First-principles data

ScCrTaO7 (C2/m) / r2SCAN+rVV10 / theoretical minimum direct band gap: 2.32 eV
Sc3BSe6 (P6_3/m) / r2SCAN+rVV10 / theoretical minimum direct band gap: 1.56 eV
Li4AsN3 (Ibca) / hybrid DFT (HSE06) / theoretical minimum direct band gap: 4.49 eV
Sb2F7 (P2_1/m) / hybrid DFT (HSE06) / theoretical minimum direct band gap: 5.40 eV
K4Mo2O11 (P1), spin polarisation off / r2SCAN+rVV10 / theoretical minimum direct band gap: 2.63 eV
ZrAlScSe5 (Pm) / r2SCAN+rVV10 / theoretical minimum direct band gap: 0.74 eV
magnesium metagermanate (C2/m) / hybrid DFT (HSE06) / theoretical minimum direct band gap: 5.52 eV [measured: MgGeO3 (Pbca): optical gap = 5.68 eV (polycrystal, 295 K, diffuse reflectance)]
K3RuO3 (P42/mnm) / hybrid DFT (HSE06) / theoretical minimum direct band gap: 3.15 eV
Mg2Ge3O8 (C2/m) / hybrid DFT (HSE06) / theoretical minimum direct band gap: 5.60 eV
WHf2O7 (P2_1) / r2SCAN+rVV10 / theoretical minimum direct band gap: 1.35 eV
La2NiSnS6 (C2/m) / r2SCAN+rVV10 / theoretical minimum direct band gap: 0.52 eV
Ba3La2Sb4 (C2/c) / DFT (r2SCAN) / theoretical minimum direct band gap: 0.49 eV
gadolinium disulfide (P2_1/c) / hybrid DFT (HSE06) / theoretical minimum direct band gap: 1.89 eV
Fe2GeO5 (Ima2) / hybrid DFT (HSE06) / theoretical minimum direct band gap: 4.08 eV / density ρ: 3.50 g cm⁻³ / E_hull (compound itself excluded from the hull): 75 meV/atom
BeCN2 (Pnma) / hybrid DFT (HSE06) / theoretical minimum direct band gap: 3.33 eV
Hf2PdO5 (P2/m) / DFT (r2SCAN) / theoretical minimum direct band gap: 0.72 eV
marcasite LiO2 (Pnnm) / r2SCAN+rVV10 / theoretical minimum direct band gap: 0.57 eV
BiAg3Cl7 (Cm) / hybrid DFT (HSE06) / theoretical minimum direct band gap: 0.65 eV
CrPoI (C2/m) / hybrid DFT (HSE06) / theoretical minimum direct band gap: 1.30 eV
MgAl6As4Te4 (F-43m) / hybrid DFT (HSE06) / theoretical minimum direct band gap: 2.35 eV / theoretical Eg^SOC: 2.11 eV / density ρ: 4.10 g cm⁻³ / E_hull (compound itself excluded from the hull): 60 meV/atom
AlFeCu2Se4 (I-42m) / hybrid DFT (HSE06) / theoretical minimum direct band gap: 1.25 eV / theoretical Eg^SOC: 1.15 eV
SiSeF8 (I-4) / r2SCAN+rVV10 / theoretical minimum direct band gap: 5.73 eV
CoNiNa2O4 (P2/m) / hybrid DFT (HSE06) / theoretical minimum direct band gap: 1.88 eV
PtLa2O5 (P4_2/m) / DFT (r2SCAN) / theoretical minimum direct band gap: 2.00 eV